Formula & Symmetry & System & experimental value & Functional & Remark & Highest Γ-point phonon frequency [cm⁻¹] \\
\hline
Y$_{2}$LaNC$_{2}$ & P$\bar{3}$m1 & biaxially strained by -2% in the (0001) plane & - & r2SCAN & without LO-TO splitting & 489 \\
Sn3SeS5 & P3m1 & +1.5% biaxial strain in the (0001) plane & - & r2SCAN+D3(BJ) & without LO-TO splitting & 345 \\
MoPt & P-6m2 & - & - & r2SCAN & without LO-TO splitting & 212 \\
MgZn2SSe2 & Cmc21 & - & - & PBEsol & without LO-TO splitting & 337 \\
RuPd5 & P-62m & +3% uniaxial strain along [11-20] & - & r2SCAN & without LO-TO splitting & 219 \\
Si$_{7}$C & Cm & - & - & PBEsol & without LO-TO splitting & 648 \\
InSb & P4/nmm & on the lattice of InBi & unstrained InSb (zincblende, F-43m): highest zone-centre phonon = 179.6 cm⁻¹ (300 K, polarized micro-Raman) & HSE06+D3(BJ) & without LO-TO splitting & 155 \\
barium cadmium bismuth antimonide Ba$_{2}$Cd$_{6}$BiSb & Amm2 & - & - & PET-OMat-S (machine-learned potential) & without LO-TO splitting & 146 \\
Ti-Ta compound TiTa$_{7}$ & P4/mmm & - & - & EAM (force field) & without LO-TO splitting & 227 \\
Ca$_{2}$STe & P4/mmm & - & - & vdW-DF-C09 & without LO-TO splitting & 253 \\
Mg-Zr-Au-Pd compound MgZrAuPd & F$\bar{4}$3m & - & - & PBEsol & without LO-TO splitting & 254 \\
Ga$_{2}$In$_{5}$AsSb$_{6}$ & R3m & - & - & PET-OMAD-S (machine-learned potential) & without LO-TO splitting & 234 \\